CaSn(H2PO2)6 (R-3): calculated and measured properties

Volume: experiment: 12.52 Å³/atom (100 K, diffraction) | calculated: r²SCAN+rVV10 11.9 Å³/atom